First-principles data

r²SCAN+D3(BJ) run on SrMn₂O₈ (space group P3̄m1) (remark: doubtful) finished: directional harmonic mean hole mass ⟨1/mh*⟩⁻¹ = 2.807 m_e
DFT-PBEsol run on In3B2PAs4 (space group Imm2) finished: volume = 21 Å³ per atom
LDA+U run on monoclinic sodium nickelate, biaxially strained by +0.75% in the (001) plane finished: largest on-site spin moment = 1.064 μ_B; vs experiment: unstrained NaNiO2 (monoclinic Jahn-Teller distorted layered structure, C2/m): ordered moment 1 μB (powder, for Ni, neutron diffraction)
DFT-PBEsol run on WMoO6 (space group R3m), -1.5% biaxial strain in the (0001) plane, other dimensions held finished: electron effective mass m* = 0.72 m_e